We ran r2SCAN on scheelite-type zirconium germanate and found that its volume is 10.5 Å³/atom. Experiment gives it a volume of 10.41 Å³/atom (diffraction).
We ran r2SCAN on BaCaNi (space group P2_1/m) (-1% uniaxial strain along [100]) and found that its volume is 35.2 Å³/atom.
We ran PBEsol on Sr3BSbO3 (space group P6_3/mmc) and found that its volume is 20.6 Å³/atom.
We ran LDA on Mg2Sc2Cu (space group I4/mmm) (-1.5% uniaxial strain along [100]) and found that its volume is 19.1 Å³/atom.
When Ba2IrNi (space group R3m) is calculated with HSE06+D3(BJ), the volume is 30.6 Å³/atom.
We ran LDA on L21 ZrRu2Sn and found that its volume is 16.1 Å³/atom.
We ran LDA on Sr2PdGa3 (space group P-6m2) and found that its volume is 23.5 Å³/atom.
We ran r2SCAN on Mg2NaAlTe4 (space group I-42m) and found that its volume is 34.0 Å³/atom.
We ran PET-OMat-S (machine-learned potential) on TiNbCN (space group Pmma) and found that its volume is 10.6 Å³/atom.
When ZrTiSi (space group I4/mmm) (+2.4% biaxial strain in the (001) plane) is calculated with LDA, the volume is 17.2 Å³/atom.
We ran LDA on Ba (space group Im-3m) and found that its volume is 54.2 Å³/atom. Measurements on it find a volume of 63.44 Å³/atom (300 K, diffraction).
When Zr2TaNbGe2 (space group Immm) is calculated with r2SCAN+SOC, the volume is 18.6 Å³/atom.
We ran r2SCAN+D3(BJ) on Zr6Si2P (space group P-62m) and found that its volume is 19.1 Å³/atom.
When tungsten diarsenide (space group C2/m) (+2.4% biaxial strain in the (010) plane) is calculated with PET-OMat-S (machine-learned potential), the volume is 17.9 Å³/atom.
We ran SevenNet-l3i5 (machine-learned potential) on Sr4PbSe5 (space group I4/m) and found that its volume is 31.1 Å³/atom.
We ran LDA on rock-salt zinc telluride and found that its volume is 21.7 Å³/atom. Measurements on ZnTe (F-43m) find a volume of 28.22 Å³/atom (diffraction).
We ran HSE06 on Hf2N2Se (space group P6_3/mmc) (+1.5% biaxial strain in the (0001) plane) and found that its volume is 15.2 Å³/atom.
When B2NP (space group Pmc21) (-2.4% biaxial strain in the (100) plane) is calculated with GAM, the volume is 8.3 Å³/atom.
We ran optB88-vdW on NbSiSb (space group P4/nmm) and found that its volume is 19.0 Å³/atom.
When Ir2PtNi (space group I-4m2) is calculated with rMS-RPBEl, the volume is 13.4 Å³/atom.
When TeSe3O (space group P1) (-2% biaxial strain in the (010) plane) is calculated with PBEsol, the volume is 23.4 Å³/atom.
When W4Cu (space group I4/m) is calculated with r2SCAN+SOC, the volume is 15.3 Å³/atom.
We ran PBEsol on NbSi3CGe3 (space group Pmm2) and found that its volume is 18.7 Å³/atom.
We ran PBEsol on Sn2Si2CGe3 (space group Amm2) (-3% uniaxial strain along [001]) and found that its volume is 21.1 Å³/atom.
When Ba4As9P3 (space group P1) is calculated with PBEsol, the volume is 26.7 Å³/atom.
When Hf2V4CN5 (space group P3m1) is calculated with PBEsol, the volume is 9.5 Å³/atom.
We ran PET-OMat-S (machine-learned potential) on Ag2CdSnSTe3 (space group Cm) (-3% uniaxial strain along [010]) and found that its volume is 31.8 Å³/atom.
We ran PBEsol on PdAu2In (space group Fm-3m) and found that its volume is 17.1 Å³/atom.
We ran r2SCAN on Na2MgCl4 (space group Cmmm) and found that its volume is 24.0 Å³/atom.
When Sn2SeTe (space group R-3m) is calculated with PET-OMat-S (machine-learned potential), the volume is 30.2 Å³/atom.
We ran GFN1-xTB (tight binding) on A15 tungsten (+0.75% biaxial strain in the (001) plane) and found that its volume is 17.9 Å³/atom. When unstrained W (Pm-3n) is measured, the volume is 16.42 Å³/atom (diffraction).
We ran r2SCAN on LiGeN (space group P6_3mc) and found that its volume is 12.0 Å³/atom.